YZnPO (space group R-3m) / DFT (PBE) / calculated smallest direct band-gap energy Eg,dir 1.39 eV
InSiSe3 (space group R-3) / r²SCAN+rVV10 / formation enthalpy -0.62 eV per atom
CaAu (space group Pm-3m) / DFT (r2SCAN) / volumetric mass density 8.40 g/cm3 / cohesive energy of the solid 3.57 eV per atom / total density of states (TDOS) at EF 0.66 per eV per atom
FeCrF7 (space group Imma), transition: Néel / r²SCAN+U fit to orders / Weiss temperature θ from a fit to spin-configuration energies -181 K / magnon band width W_mag (fit to spin configurations) 19 meV / spin-wave velocity (total-energy mapping) 7.1 km/s
RaMn2OsO6 (space group P1) / DFT (r2SCAN) / cell volume per atom 15.2 Å3/atom
SnTaS2 (space group P63/mmc) / HSEsol / cell volume per atom 20.2 Å3/atom; vs expt.: volume 20.49 Å³/atom (diffraction)
ZrSeS2 (space group P2_1/m) / r²SCAN+rVV10 / magnetization M 0.00 μB/atom
BiAcTe (space group I4/mmm) / DFT (PBE) / formation enthalpy -1.21 eV per atom